rhombohedral digallium trisulfide(11-20) slab (space group R-3, No. 148), d_slab = 9.3 Å | r²SCAN+rVV10 (remark: doubtful: the cells may differ in a second way, such as a distortion that only some of them made, so their differences needn't come from the stated change) | electron affinity: 5.15 eV
trigonal SnGe2Se2Te(11-20) slab (space group P3m1, No. 156), d_slab = 6.2 Å | HSEsol | electron affinity: 4.24 eV
rhombohedral HgMgSeTe(11-20) slab (space group R3m, No. 160), d_slab = 6.7 Å | PBE | electron affinity: 3.98 eV
TiGeO4 (space group Cmmm), (010) surface, 6.5 Å film | LAK | electron affinity: 5.89 eV
Ag2Se (space group Cmcm), (010) surface, 15.5 Å film | PBE | electron affinity: 4.36 eV
tetragonal Na2CuInP2 (sodium copper indium phosphide) (space group P-4m2, No. 115), (001) surface, d_slab = 21.3 Å | HSE06 | electron affinity: 1.79 eV
alpha-germanium(II) sulfide, two-dimensional structure, 3-layer-thick film | LDA | electron affinity: 3.82 eV; vs measured: GeS (Pnma): electron affinity = 4.11 eV (photoemission ionisation energy minus band gap)
rhombohedral scandium orthoaluminate(11-20) slab (space group R3c, No. 161), d_slab = 5.0 Å | PBE | electron affinity: 2.34 eV